DFT results

According to SCAN, cubic niobium monoxide (space group Pm-3m) has a V/N of 12.7 Å³ per atom. In the lab, it shows a volume of 12.44 Å³/atom (diffraction).
According to PET-OMat-S (machine-learned potential), tetragonal Mo2PtCu (space group P4mm) (remark: without LO-TO splitting) has a highest optical phonon frequency at Γ of 242 1/cm.
At the PET-OMAD-S (machine-learned potential) level, cubic ruthenium diselenide (at 6 GPa) shows a GH of 109.8 GPa, a Hill Young's modulus EH of 272.6 GPa, an elastic stiffness coefficient c11 of 360.2 GPa, an elastic stiffness coefficient c12 of 82.93 GPa, an elastic stiffness coefficient c44 of 93.95 GPa and a Poisson's ratio (Voigt–Reuss–Hill average) of 0.241.
According to DFT (PBEsol), tetragonal TiSiSe (space group P4/nmm) has a theoretical Eg of 0.00 eV.